compound & space group & case & method & calculated direct gap E_g,dir [eV] & experiment \\
\hline
Al3N2P & Imm2 & (100) surface, 8.4 Å film & GGA-PBE & 1.833 & - \\
skippenite (Bi2Se2Te) & R-3m & - & HSE06@PBE & 1.181 & Bi2Se2Te (alloy, R-3m): band gap = 0.25 eV (ARPES at 10-80 K) \\
γ-InSe & R3m & - & HSE06@PBE & 1.001 & smallest direct gap = 1.35 eV (rhombohedral) \\
rhombohedral NaSbSeTe & R3m & (11-20) facet, 4.2 Å thin film & SCAN & 1.968 & - \\
monoclinic SnSSe & P2₁/m & - & PBE+D3(BJ) & 0.866 & - \\
Al3B2P5 & Imm2 & - & GGA-PBE & 0.582 & - \\
trigonal ordered InSe₀.₅S₀.₅ & P-3m1 & two-dimensional crystal, 1 layer thick & r²SCAN+D4 & 2.193 & - \\
tungstenite (WS₂) & P6₃/mmc & two-dimensional crystal, 3 layers thick & HSE06@PBE & 2.292 & bulk WS2 (P63/mmc): smallest direct gap = 1.98 eV (300 K, A exciton transition energy, exciton binding not added) \\